Computed values

- Sc2Ge2Se3S2 (space group #164): PBE0 (remark: doubtful: it includes the strain energy of another functional's geometry) mixing energy relative to Sc2Ge2Se5 and Sc2Ge2S5 in the P-3m1 structure 18.44 meV/atom
- KLiF2 (space group #122): PET-MAD-S 1.6 (machine-learned potential) formation enthalpy -3.03 eV/atom
- wurtzite CdSe (space group P63mc), (10-10) surface, 11.4 Å film: PBE+D3(BJ) theoretical E_gap 1.22 eV; vs observed: bulk CdSe (P63mc): band gap 1.7 eV (300 K)
- Mo4SeS3Te4, sheet: Stillinger-Weber (force field) (remark: doubtful: the cell and its end members may not have kept one structure) mixing energy relative to isostructural MoSTe and MoSeTe sheets 0.362 meV/atom
- PtPd3Ni2Si3 (space group Amm2), (010) surface, 21.1 Å film: PW91 near-Fermi-level density of states (DOS, window half-width ≈ 0.2 eV) 0.263 states/eV per atom
- Al2GaSb3(010) surface (space group #44), 13.0 Å film: DFT (PBEsol) γ_surf 0.66 J/m2
- Ni3CoSi4 (space group #6), under +2% of biaxial strain in the (100) plane (on the ordered crystal's own axes): DFT-LDA near-Fermi-level density of states (DOS, window half-width ≈ 0.4 eV) 0.308 states/eV per atom
- TaNbO5 (space group Pm), neutral O vacancy (site 1 of 5), 28-atom cell, from the pure elements: MACE-MPA-0 (machine-learned potential) (remark: doubtful) formation energy E_f 4.22 eV
- Heusler AlRu2Nb(110) surface, 6.6 Å film: DFT (PBE) γ_surf 2.51 J/m2
- WTiMo2Te8 (space group Cm), neutral W interstitial, 24-atom cell: r2SCAN meta-GGA near-Fermi-level density of states (DOS, window half-width ≈ 0.4 eV) 0.236 states/eV per atom
- Re3W4 (space group #107): PET-OMat-S (machine-learned potential) G_VRH 129.6 GPa, E_VRH 340.0 GPa, elastic tensor component C11 452.2 GPa, elastic tensor component C12 223.4 GPa, elastic tensor component C13 230.1 GPa, elastic tensor component C33 442.0 GPa
- Mo3Ir (space group Pm-3n), Pt substituting for Ir, 12.5% Pt: r2SCAN meta-GGA near-Fermi-level density of states (DOS, window half-width ≈ 0.4 eV) 1.051 states/eV per atom
- spinel Sn3N4 (space group Fd-3m), neutral N vacancy, 28-atom cell: vdW-DF-C09 (remark: doubtful) net spin magnetization integrated over the cell 0.333 Bohr magnetons, largest atomic spin magnetic moment 0.051 Bohr magnetons
- sodium sulfide(110) surface (space group #225), 6.8 Å film: DFT (PBE) (remark: doubtful: it includes the strain energy of another functional's geometry) γ_surf 0.40 J/m2
- WTiO4 (space group P-421m): AM05 (remark: doubtful: it includes the strain energy of another functional's geometry) formation enthalpy -2.48 eV/atom
- Sn2CuAu (space group #164): DFT (PBE) (remark: without LO-TO splitting) highest optical phonon frequency at Γ 192 1/cm
- Sn3SSe5 (space group R3), sheet, 1 layer: r2SCAN meta-GGA (remark: doubtful) E_vac − E_CBM 5.19 eV
- Ge2STe(010) surface (space group #8), 8.1 Å film: WC E_vac − E_CBM 3.95 eV
- Ga3InTe4 (space group #156), neutral interstitial tellurium, 32-atom cell: HSE06@PBE theoretical widest gap in the density of states around E_F 0.535 eV, theoretical highest occupied to lowest unoccupied eigenvalue gap 0.535 eV
- WCu2P2Cl2, tantalum-for-tungsten substitution in a sheet, 1 in 4: HSE06 hybrid DFT theoretical highest occupied to lowest unoccupied eigenvalue gap 0.999 eV, net spin magnetization integrated over the cell 1 Bohr magnetons, largest atomic spin magnetic moment 0.178 Bohr magnetons
- ZnLi(001) surface (space group #227), 5.9 Å film: DFT-LDA mean nearest-neighbour distance 2.543 angstrom, separation of the film's two opposite outermost atomic planes 5.085 angstrom, shortest interatomic distance d_min 2.472 angstrom
- Pb2TeS (space group #166), neutral vacant tellurium site, 28-atom cell: r2SCAN meta-GGA theoretical widest gap in the density of states around E_F 0.520 eV, theoretical highest occupied to lowest unoccupied eigenvalue gap 0.401 eV
- CsNa2 (space group P63/mmc): MS2 (remark: doubtful: it includes the strain energy of another functional's geometry) formation enthalpy 0.01 eV/atom
- AlGaN2(110) surface (space group #123), 8.3 Å film: DFT (PBEsol) valence band maximum below the vacuum level 4.40 eV
- Sc3Y2N5 (space group #139): MACE-MPA-0 (machine-learned potential) elastic tensor component C44 149.4 GPa, isotropic Poisson ratio (VRH) 0.189
- rock-salt PbSe (space group Fm-3m), (110) surface, 6.6 Å film: DFT (PBE) workfunction 4.39 eV
- rhombohedral antimony selenide: PBE+D3(BJ) V/N 26.1 Å^3/atom; vs observed: Sb2Se3 (Pnma): volume 26.92 Å³/atom (diffraction)
- Al4ZnNi (space group #97): r2SCAN meta-GGA near-Fermi-level density of states (DOS, window half-width ≈ 0.4 eV) 0.353 states/eV per atom
- Sr4As2O(100) surface (space group #139), 9.7 Å film: r2SCAN meta-GGA (remark: doubtful: it includes the strain energy of another functional's geometry) γ_surf 0.75 J/m2
- WC-type molybdenum phosphide(11-20) surface, 4.8 Å film: DFT (PBE) near-Fermi-level density of states (DOS, window half-width ≈ 0.2 eV) 0.397 states/eV per atom
- VWSi4 (space group Cmmm), (010) surface, 11.7 Å film: DFT (PBEsol) near-Fermi-level density of states (DOS, window half-width ≈ 0.2 eV) 0.599 states/eV per atom
- Hf3TiSi2C6 (space group P31m): AM05 (remark: doubtful: it includes the strain energy of another functional's geometry) formation enthalpy -0.15 eV/atom